{"compound": "Zr2Ni", "space_group": "I4/mcm", "method": "PW91", "calculated band-gap energy [eV]": 0.0, "measured": "band gap 0 eV (a metal, no gap)"}
{"compound": "manganous chloride", "space_group": "P42/nmc", "method": "SevenNet-0+D3(BJ) (machine-learned potential)", "remark": "not the ground state; doubtful: it relaxed to a cell whose proportions differ from the given one's by over 8%", "VRH shear modulus G [GPa]": 6.07, "VRH Young's modulus [GPa]": 16.54, "elastic stiffness constant C11 [GPa]": 37.95, "elastic stiffness constant C12 [GPa]": 11.25, "elastic stiffness constant C13 [GPa]": 15.50, "elastic stiffness constant C33 [GPa]": 23.17}
{"compound": "MgZnHg6SeSTe6", "space_group": "R3m", "system": "+1.5% biaxial strain in the (0001) plane", "method": "GGA-PBEsol", "lattice parameter a [Å]": 9.054, "lattice constant c [Å]": 21.67, "calculated density [g/cm3]": 7.027, "mean nearest-neighbour distance [Å]": 2.651, "minimum distance from S to its nearest neighbors [Å]": 2.363, "largest S–ligand distance in the first coordination shell [Å]": 2.661}
{"compound": "zinc-blende SiGe", "method": "GFN1-xTB (tight binding)", "cell volume per atom [Å3/atom]": 23}
{"compound": "Ba2ZrPbO6", "space_group": "P4/mmm", "method": "GGA-PBE", "cell volume per atom [Å3/atom]": 16}
{"compound": "Hg2AuBi", "space_group": "F-43m", "method": "PET-OMat-S (machine-learned potential)", "remark": "without LO-TO splitting", "top zone-centre optical mode [cm^-1]": 64}
{"compound": "CSi7", "space_group": "Cm", "method": "GGA-PBE", "density of states within about 0.2 eV of the Fermi energy [states/eV per atom]": 0.097}
{"compound": "rutile-type silicon(IV) oxide", "method": "GW (G0W0@PBE)", "calculated band-gap energy [eV]": 8.2, "measured": "optical gap 8.75 eV (single crystal, 290 K, optical absorption threshold)"}